Calculated properties

[LDA] H2CdO2, P-on-O substitution in a sheet, 7.14% P doping: net spin moment of the cell = 1 μB, largest spin moment on one atom = 0.276 μB
[PBE] B20 cobalt monosilicide (space group No. 198), (001) surface plane, 11.1-Å-thick slab: surface energy = 1.91 J/m2
[PW91] CuAl5 (space group No. 10), (001) surface plane, 13.3-Å-thick slab: work function = 3.96 eV
[LDA] CoNiSi4 (space group No. 123), at a (001) biaxial strain of -1%: density of states within about 0.4 eV of the Fermi level = 0.190 states/eV per atom
[MACE-MPA-0 (machine-learned potential)] ordered Sc0.5Al0.5N (space group No. 123), neutral Al-site vacancy, 32 atoms per supercell, pure elements as reference: formation energy = 4.98 eV
[PBE] InGaAu2S6 (space group No. 1): volume = 23.6 Å³/atom
[SevenNet-0 (machine-learned potential)] IrPtGe2 (space group No. 31), (100) surface plane, 7.4-Å-thick slab: surface energy = 0.99 J/m2
[LDA] TiRuNiAl (space group P4mm), (110) surface, 6.4 Å film: work function = 4.83 eV
[r²SCAN] HfTa2NbC4 (space group No. 12), (010) surface plane, 6.3-Å-thick slab: theoretical band gap = 0.00 eV
[rev-vdW-DF2] rhombohedral bismuth triiodide (space group No. 148), 2D slab, 2 ML: theoretical smallest direct gap = 2.409 eV; vs experimental value: bulk BiI3 (R-3): smallest direct gap = 1.96 eV (single crystal, spectroscopic ellipsometry)
[PBE] ordered InSb0.25As0.75 (space group No. 215): volume = 31.3 Å³/atom
[PBEsol] Si4C3Ge (space group P-4m2): lattice constant a = 3.207 Å, lattice constant c = 9.607 Å
[PBE] Y4Sc8In4CN15 (space group No. 42) (remark: doubtful): largest spin moment on one atom = 0.140 μB
[PBE+D3(BJ)] ordered AlSe0.5S0.5 (space group No. 160): lattice constant a = 3.637 Å, lattice constant c = 47.98 Å
[PBEsol] Al3In3P4As2 (space group No. 8): volume = 23.6 Å³/atom
[HSE06+D3(BJ)] LaSO (space group Cmce): theoretical band gap = 2.55 eV; vs experimental value: band gap = 2.56 eV (powder, diffuse reflectance)
[r²SCAN] InAlO3 (space group No. 160), (11-20) surface plane, 8.2-Å-thick slab: ionization energy = 6.72 eV
[SevenNet-l3i5 (machine-learned potential)] Mg2CdZn3O6 (space group No. 8): shear modulus (Hill average) = 36.34 GPa, Young's modulus (Hill average) = 98.78 GPa, highest zone-centre vibration of the computed cell = 549.9 cm⁻¹, energy of mixing from MgZnO2 and CdZnO2 in the R3m structure = -5.231 meV/atom, Poisson's ratio (Hill average) = 0.359, longitudinal speed of sound in a polycrystal = 5.859 km/s
[PBEsol] Cu (copper), (001) slab, ~14 Å thick, outermost Cu replaced by Co: spin polarisation near the Fermi level = -60.45 %, largest spin moment on one atom = 1.819 μB
[PBE] LiCuIn4 (space group I422): lattice constant a = 6.721 Å, lattice constant c = 5.609 Å, density = 6.944 g/cm³, mean distance to the nearest neighbour = 2.850 Å, shortest distance between two atoms = 2.804 Å
[revPBE+D3] Ga4Al4As3Sb5 (space group No. 1), Zn-on-Ga substitution (site 1 of 4), 1-in-8 replacement: theoretical gap between filled and empty levels = 0.000 eV
[PBE] SnSi2 (space group P3m1), (11-20) surface, 8.3 Å film, hydrogen-capped: electron affinity = 3.45 eV
[PET-MAD-S 1.6 (machine-learned potential)] ordered Ge0.25Si0.75C (space group No. 160): volume = 10.7 Å³/atom
[PBEsol] NbSiC2 (space group No. 160), (11-20) surface plane, 4.8-Å-thick slab: surface energy = 1.99 J/m2
[PBEsol] Ca2SbCl (space group No. 156), (11-20) surface plane, 9.2-Å-thick slab: ionization energy = 4.09 eV
[PBEsol] CuAu-ordered copper gallium diselenide: bulk modulus = 71 GPa; vs experimental value: CuGaSe2 (chalcopyrite, I-42d): bulk modulus = 71 GPa
[r²SCAN] akimotoite (magnesium metasilicate) (space group No. 148), (0001) surface plane, 9.2-Å-thick slab: electron affinity = 0.68 eV
[PBE] face-centered cubic hafnium, (110) surface plane, 14.0-Å-thick slab: density of states within about 0.2 eV of the Fermi level = 1.346 states/eV per atom
[r2SCAN+SOC] ThAl3 (space group No. 194): formation energy = -0.44 eV/atom; vs experimental value: formation enthalpy = -26.7 kcal/mol (298 K)
[PET-OMat-S (machine-learned potential)] ordered Zr0.5Ti0.5N (space group No. 187): volume = 10.9 Å³/atom
[r²SCAN] LaPd2Sb2 (space group No. 129): density of states within about 0.2 eV of the Fermi level = 0.370 states/eV per atom
[PBEsol] Ba3Zr2O7 (space group I4/mmm), As substituting for O (site 1 of 3), 1 in 14: lattice constant c = 21.77 Å, mean distance from the doped site to its 2 nearest neighbours = 2.561 Å, change in volume per atom = 7.903 %